Within PW91, neutral Zr_Ni in C16 Zr₂Ni (24-site supercell, μ_Ni at the Ni-rich limit) (remark: doubtful: it includes the strain energy of another functional's geometry) is found to have a defect formation enthalpy ΔHf of 2.7 eV.
Within PBE, a neutral Al interstitial in In2GaAlN4 in Pm (32-atom cell, from the pure elements) (remark: doubtful: it includes the strain energy of another functional's geometry) is found to have a defect formation enthalpy ΔHf of 4.6 eV.
Within PBE, the (0001) face of ilmenite-type ZnTiO₃ in #148 (18.8 Å thin film) is found to have a VBM depth below vacuum of 6.4 eV.
Within HSE06, ordered Mg₀.₅Cd₀.₅Te in #122 is found to have a theoretical energy band gap of 2.4 eV.
Within PBE, Li in Fm-3m is found to have a mean atomic volume of 20 Å3/atom. Measurements on it find a volume of 21.35 Å³/atom (diffraction).
Within rev-vdW-DF2, an ultrathin sheet of MnNiSe₂ in #160 (layer count 1) is found to have a magnetization M of 0.8 Bohr magnetons per atom.
A neutral Mn interstitial in MnTe in P63/mmc (32-atom cell) was studied in PBEsol (remark: not the ground state; doubtful: the result may have an error that comes from the set-up or the analysis), where its largest atomic spin magnetic moment equals 3.552 Bohr magnetons.
Within MACE-MPA-0 (machine-learned potential), CoPtSi4 in P4/mmm is found to have an E_form of -0.4 eV per atom.
Within PBEsol, neutral V_Sc (site 1 of 4) in ordered Sc₀.₈₇₅Al₀.₁₂₅N in #12 (32 atoms per supercell) is found to have a mean outward displacement of first-shell atoms from the defect site of 0.121 Å and a maximum host-atom displacement of 0.158 Å.
The (10-10) face of NaBaP in #189 (13.6 Å thin film) was studied in PBEsol, where its VBM depth below vacuum equals 2.4 eV.
Within HSEsol, Ga₃PAsSb in #156 (remark: doubtful: the step to a band edge, which was taken from another method's bands, may not hold here) is found to have a theoretical HOMO-LUMO energy gap ΔEHL of 0.000 eV.
Within PBE, NbSeBr in #216 is found to have a theoretical energy band gap of 0.0 eV.
Sb_Si (site 2 of 2) in 4H-SiC (1 in every 16 substituted) was studied in MS2 (remark: doubtful: it includes the strain energy of another functional's geometry), where its substitution energy E_sub equals 4.9 eV.
Within LDA, TiTaSi₄ in #22 is found to have a density of states within about 0.2 eV of the Fermi energy of 0.262 states/eV per atom.
B2 RuAl in #221 was studied in PBEsol, where its lattice parameter along the a axis equals 2.976 Å. Experimentally, it has a = 2.992 Å (diffraction).
Within LDA, the (11-20) face of ordered Hg₀.₅Zn₀.₅Te in #160 (6.6 Å thin film) is found to have an avg. NN distance rNN of 2.618 Å, a film thickness (nucleus to nucleus) of 4.968 Å and a closest atom–atom distance of 2.559 Å.
A sheet of 4H-SnS2 in P63mc (2 layers) was studied in HSE06, where its theoretical Eg^dir equals 2.502 eV. In experiments on bulk SnS2 (CdI2 type (C6), P-3m1), the smallest direct gap is 2.88 eV (direct transition, optical absorption).
A neutral Zr-on-Ti antisite in ZrTi2N3 in P-3m1 (24-atom cell, from the pure elements) was studied in LDA (remark: doubtful: it includes the strain energy of another functional's geometry), where its defect formation enthalpy ΔHf equals -0.2 eV.
Within PBE, Sb₂O₅ in #63 is found to have a theoretical energy band gap of 0.5 eV. Measurements on Sb2O5 (phase not stated) find a band gap of 3.0 eV (anodic passive film on the metal).
Neutral V_Mg in wurtzite MgTe (36-site supercell, μ_Te at the Te-rich limit) was studied in PBE, where its defect formation enthalpy ΔHf equals 2.2 eV.
Within PBE, ordered K₀.₅Rb₀.₅AlGeO₄ in #143 is found to have a density of 3.283 g/cm³, an avg. NN distance rNN of 1.943 Å, a lattice parameter along the a axis of 5.367 Å, a lattice constant c of 9.160 Å, an average distance from Rb to its 9 nearest neighbors of 3.077 Å and an average distance from K to its 9 nearest neighbors of 3.066 Å.
An ultrathin sheet of In₂SbBi was studied in PBEsol, where its lattice parameter along the a axis equals 4.770 Å and its out-of-plane distance between the outermost atoms equals 13.54 Å.
Within PBEsol, the (100) face of TiTaGe₂Si₂ in #5 (8.5 Å thin film) is found to have a density of states within about 0.2 eV of the Fermi energy of 0.564 states/eV per atom.
Within r2SCAN, the (11-20) face of alpha-GeTe (10.4 Å thin film) is found to have an avg. NN distance rNN of 2.681 Å, a film thickness (nucleus to nucleus) of 8.297 Å and a closest atom–atom distance of 2.607 Å.
MnReNi4In2 in P4/mmm was studied in PBEsol, where its magnetization M equals 0.6 Bohr magnetons per atom.
The (0001) face of hcp Ni (6.1 Å thin film) was studied in LDA, where its surface energy equals 2.4 J/m2. As measured, Ni (Fm-3m) has a mean surface energy of 1.86 J/m² (in ultra high vacuum or helium).
An ultrathin sheet of Bi₃Se₄ in #166 (2L) was studied in r2SCAN+rVV10, where its density of states within about 0.2 eV of the Fermi energy equals 0.350 states/eV per atom.
Ge₂NBr in #31 was studied in LDA, where its me* equals 0.36 m₀.
Zn2SSe in P3m1 was studied in HSE06@PBE, where its theoretical energy band gap equals 2.4 eV.
The (110) surface of Ga2Cu in Fm-3m (10.2 Å film) was studied in PBEsol, where its avg. NN distance rNN equals 2.488 Å, its film thickness (nucleus to nucleus) equals 8.165 Å and its closest atom–atom distance equals 2.471 Å.
Within GLLB-SC, an ultrathin sheet of CdI2-type HfSe₂ (3L) is found to have a theoretical Eg^dir of 2.111 eV. As measured, bulk HfSe2 (1T, P-3m1) has a smallest direct gap of 2.02 eV (reflectivity).
The (110) face of TaVC₂ in #123 (4.3 Å thin film) was studied in r2SCAN, where its workfunction equals 3.4 eV.